First-principles data

PBE run on oldhamite (CaS) finished: lattice constant a = 5.707 Å, density = 2.577 g/cm³, mean distance to the nearest neighbour = 2.854 Å, shortest distance from Ca to its first shell of neighbours = 2.854 Å, longest distance from Ca to its first shell of neighbours = 2.854 Å [expt.: a = 5.686 Å (face-centred cubic), density = 2.61 g/cm³ (cubic, theoretical density)]
PBEsol run on CdMg4O6Zn (space group P-3m1) finished: lattice constant a = 3.039 Å, lattice constant c = 15.02 Å, density = 5.128 g/cm³, mean distance to the nearest neighbour = 2.131 Å, shortest distance from O to its first shell of neighbours = 2.099 Å, longest distance from O to its first shell of neighbours = 2.324 Å
PBE+U run on Co2Na7O6Rb (space group C2/m) finished: lattice constant a = 10.88 Å, lattice constant b = 4.421 Å, lattice constant c = 10.83 Å, β of the conventional cell = 91.60 ° [expt.: a = 10.847, b = 4.376, c = 10.72 Å (on the paper's own axes)]
PBE run on Zn2SnSiO6 (space group R3) finished: lattice constant a = 5.135 Å, lattice constant c = 13.95 Å, density = 5.841 g/cm³, mean distance to the nearest neighbour = 1.892 Å, shortest distance from Si to its first shell of neighbours = 1.795 Å, longest distance from Si to its first shell of neighbours = 1.875 Å
r²SCAN run on Ni2Ge (space group P63/mmc), at 4.5 GPa finished: lattice constant a = 3.955 Å, lattice constant c = 4.989 Å, density = 9.336 g/cm³, mean distance to the nearest neighbour = 2.354 Å [expt.: Ni2Ge (NiAs type, P63/mmc) at ambient pressure: a = 3.95, c = 5.04 Å]
PBEsol run on Mn3Ni3Sn2 (space group Amm2), (001) biaxial strain, ε = +1.2% finished: lattice constant a = 4.251 Å, lattice constant b = 5.401 Å, lattice constant c = 9.232 Å, density = 9.060 g/cm³, mean distance to the nearest neighbour = 2.513 Å, shortest distance from Ni to its first shell of neighbours = 2.479 Å
PBE+U run on CrCsFe4O7 (space group Cmc2_1) finished: lattice constant a = 6.196 Å, lattice constant b = 10.96 Å, lattice constant c = 10.14 Å
PBEsol run on AgTe2Y (space group P-42_1m), -1% axial strain in the [110] direction finished: lattice constant a = 6.881 Å, lattice constant c = 4.738 Å, density = 6.691 g/cm³, mean distance to the nearest neighbour = 2.881 Å, shortest distance from Y to its first shell of neighbours = 2.951 Å, longest distance from Y to its first shell of neighbours = 3.159 Å [expt.: unstrained AgTe2Y (tetragonal, AgGdTe2 type, P-421m): density = 6.45 g/cm³ (X-ray); unstrained AgTe2Y (P-421m): a = 7.14 Å]
PBE+D3(BJ) run on SSe7W4 (space group Cm), -1.5% axial strain in the [100] direction finished: lattice constant a = 25.68 Å, lattice constant b = 3.267 Å, lattice constant c = 5.655 Å, density = 9.454 g/cm³, mean distance to the nearest neighbour = 2.502 Å, shortest distance from Se to its first shell of neighbours = 2.528 Å
rev-vdW-DF2 run on tetragonal perovskite O3PbV finished: lattice constant a = 3.800 Å, lattice constant c = 4.672 Å, density = 7.533 g/cm³, mean distance to the nearest neighbour = 1.944 Å [expt.: a = 3.803, c = 4.65 Å (90 K, diffraction)]
LDA run on Ag2GeO4Pb (space group P-3m1), under 2 GPa finished: lattice constant a = 3.220 Å, lattice constant c = 12.70 Å, density = 8.151 g/cm³, mean distance to the nearest neighbour = 2.061 Å, shortest distance from Ge to its first shell of neighbours = 2.080 Å, longest distance from Ge to its first shell of neighbours = 2.080 Å
PBE run on CaO6PbZr2 (space group Pmm2), under 2.5 GPa finished: lattice constant a = 4.081 Å, lattice constant b = 8.201 Å, lattice constant c = 4.308 Å, density = 6.054 g/cm³, mean distance to the nearest neighbour = 2.116 Å
PBEsol run on WCrRu2N4 (space group P3m1) (remark: not the ground state) finished: lattice constant a = 2.850 Å, lattice constant c = 10.96 Å, density = 10.64 g/cm³, mean distance to the nearest neighbour = 2.034 Å
PBEsol run on AsNbP (space group Cm), under 12 GPa finished: lattice constant a = 8.953 Å, lattice constant b = 3.212 Å, lattice constant c = 13.08 Å, density = 7.078 g/cm³, mean distance to the nearest neighbour = 2.458 Å, shortest distance from Nb to its first shell of neighbours = 2.500 Å
PBEsol run on high quartz (O2Si), (0001) biaxial strain, ε = -0.5% finished: lattice constant a = 5.061 Å, lattice constant c = 5.600 Å, density = 2.410 g/cm³, mean distance to the nearest neighbour = 1.616 Å, shortest distance from O to its first shell of neighbours = 1.616 Å, longest distance from O to its first shell of neighbours = 1.616 Å [expt.: unstrained O2Si (β-quartz, P6222): a = 5.01, c = 5.47 Å (high-temperature phase), density = 2.53 g/cm³ (high-temperature phase)]
PBE+D3(BJ) run on In2SeS (space group P-6m2) finished: lattice constant a = 3.960 Å, lattice constant c = 16.36 Å, density = 5.095 g/cm³, mean distance to the nearest neighbour = 2.598 Å
rev-vdW-DF2 run on B2NP (space group P-6m2) finished: lattice constant a = 2.922 Å, lattice constant c = 6.668 Å, density = 2.243 g/cm³, mean distance to the nearest neighbour = 1.687 Å
PBE run on Be5Fe2Al4 (space group C2/m), -2.4% biaxial strain in the (001) plane finished: lattice constant a = 7.355 Å, lattice constant b = 4.267 Å, lattice constant c = 7.900 Å, density = 3.662 g/cm³, mean distance to the nearest neighbour = 2.271 Å, shortest distance from Al to its first shell of neighbours = 2.446 Å
PBEsol run on GaInP2 (space group P3m1), (0001) biaxial strain, ε = +0.8% finished: lattice constant a = 4.018 Å, lattice constant c = 6.570 Å, density = 4.457 g/cm³, mean distance to the nearest neighbour = 2.413 Å, shortest distance from Ga to its first shell of neighbours = 2.359 Å, longest distance from Ga to its first shell of neighbours = 2.430 Å
LDA run on FeMnNi6 (space group P4/mmm) finished: lattice constant a = 4.891 Å, lattice constant c = 3.455 Å, density = 9.300 g/cm³, mean distance to the nearest neighbour = 2.435 Å, shortest distance from Ni to its first shell of neighbours = 2.428 Å, longest distance from Ni to its first shell of neighbours = 2.464 Å
PBEsol run on LuMg8Rb2Sb8Y (space group C2/m), (001) biaxial strain, ε = -2% finished: lattice constant a = 14.92 Å, lattice constant b = 9.130 Å, lattice constant c = 11.01 Å, density = 4.716 g/cm³, mean distance to the nearest neighbour = 2.888 Å, shortest distance from Mg to its first shell of neighbours = 2.771 Å
PBEsol run on pyrochlore Mn2O7Y2 finished: lattice constant a = 9.855 Å, density = 5.548 g/cm³, mean distance to the nearest neighbour = 1.967 Å, shortest distance from Mn to its first shell of neighbours = 1.905 Å, longest distance from Mn to its first shell of neighbours = 1.905 Å [expt.: a = 9.901 Å (powder)]
PBEsol run on Pb2Pd (space group I4/mcm) finished: lattice constant a = 6.877 Å, lattice constant c = 5.815 Å, density = 12.58 g/cm³, mean distance to the nearest neighbour = 2.941 Å, shortest distance from Pb to its first shell of neighbours = 2.957 Å, longest distance from Pb to its first shell of neighbours = 3.669 Å [expt.: a = 6.84, c = 5.82 Å (CuAl2 type (C16))]
PBE+D3(BJ) run on AlO2Se2V (space group P-6m2), under 4 GPa finished: lattice constant a = 2.743 Å, lattice constant c = 12.69 Å, density = 5.383 g/cm³, mean distance to the nearest neighbour = 2.347 Å, shortest distance from Al to its first shell of neighbours = 2.743 Å, longest distance from Al to its first shell of neighbours = 2.997 Å